InAlAsSb in Pmmn, no. 59 | PBEsol | average volume per atom: 22.4 Å³/atom
Ti2TaVMn in Fmm2 | r²SCAN (remark: doubtful) | average volume per atom: 15.2 Å³/atom
tantalum (Ta) in Pm-3n, no. 223 | r²SCAN | average volume per atom: 18.6 Å³/atom [experiment: Ta (P-421m): volume 18.41 Å³/atom (diffraction)]
AgLiAl2Se4 in I-4, no. 82 | PBE0+SOC | average volume per atom: 24.0 Å³/atom
LiSrAs in P4/nmm, no. 129 | SOGGA | average volume per atom: 22.6 Å³/atom [experiment: LiSrAs (Pnma): volume 23.13 Å³/atom (295 K, diffraction)]
Rb4SeS5 in Cm | TM | average volume per atom: 29.6 Å³/atom
Ga5Sb3N6As2 in P3m1, no. 156 | HSEsol (remark: doubtful: this method may have relaxed the cell to another structure than the given one) | average volume per atom: 16.4 Å³/atom
ReNi5 in Cmmm, no. 65 | r²SCAN | average volume per atom: 11.1 Å³/atom
VTa3CN3 in P3m1, no. 156 | LDA | average volume per atom: 10.1 Å³/atom
Li4Hf2ZnIn5 in I4/mmm, no. 139 | HISS | average volume per atom: 18.7 Å³/atom
KAgZn3S2O2 in Cm, no. 8 | r²SCAN+rVV10 | average volume per atom: 16.5 Å³/atom
WCu3 in Pm-3m, no. 221 | AM05 | average volume per atom: 12.7 Å³/atom